formula & symmetry & system & theory & remark & result & lab value \\
\hline
AlFe₃SiGe & Pmma & 2/2 superlattice & PET-OMat-S (machine-learned potential) & - & formation energy -0.30 eV per atom & - \\
PNCl₂ & Cmc2₁ & - & r2SCAN+D3(BJ) & - & volume 22.5 Å³ per atom & PNCl2 (Pnma): volume 22.48 Å³/atom (120 K, diffraction) \\
InAuHf & F4̄3m & - & DFT-r2SCAN & - & bulk modulus 127 GPa & - \\
PbAuY₂ & P2₁/m & - & OFR2 & doubtful: it includes the strain energy of another functional's geometry & formation energy -0.76 eV per atom & - \\
PtNiTi₆ & Pm3̄ & 1/1 superlattice & EAM (force field) & - & shear modulus (Hill average) 29.93 GPa; Young's modulus (Hill average) 82.82 GPa; highest zone-centre vibration of the computed cell 434.9 cm⁻¹; Poisson's ratio (Hill average) 0.384; longitudinal speed of sound in a polycrystal 4.855 km/s; transverse speed of sound in a polycrystal 2.109 km/s & - \\
Ir2Ni4Al2C & P4/mmm & - & SCAN+rVV10 & - & reflectance at 589 nm 57.56 %; refractive index at 589 nm 2.692; extinction coefficient at 589 nm 3.427; refractive index at 193 nm 2.087; extinction coefficient at 193 nm 1.659 & - \\
TaPdPtNi & P4/nmm & 1 + 1 superlattice & BEEF-vdW & - & reflectance at 589 nm 58.05 %; refractive index at 589 nm 4.936; extinction coefficient at 589 nm 3.439; refractive index at 193 nm 1.255; extinction coefficient at 193 nm 2.269 & - \\
CuNiLaNaAs₂ & P6̄m2 & 2/2 superlattice & DFT-HSE06 & - & elastic constant C33 51.29 GPa; elastic constant C44 28.18 GPa; Poisson's ratio (Hill average) 0.237; longitudinal speed of sound in a polycrystal 4.079 km/s; transverse speed of sound in a polycrystal 2.395 km/s; elastic Debye temperature 289.2 K & - \\